DFT results

CsKS3 in Cmc21 / r²SCAN+rVV10 / formation energy per atom -1.0 eV/atom
austenitic Ni2MnGa / DFT (r2SCAN) / formation energy per atom -0.4 eV/atom; vs observed: formation enthalpy = -119.2 kJ/mol, or -0.3089 eV/atom (298 K, direct reaction calorimetry)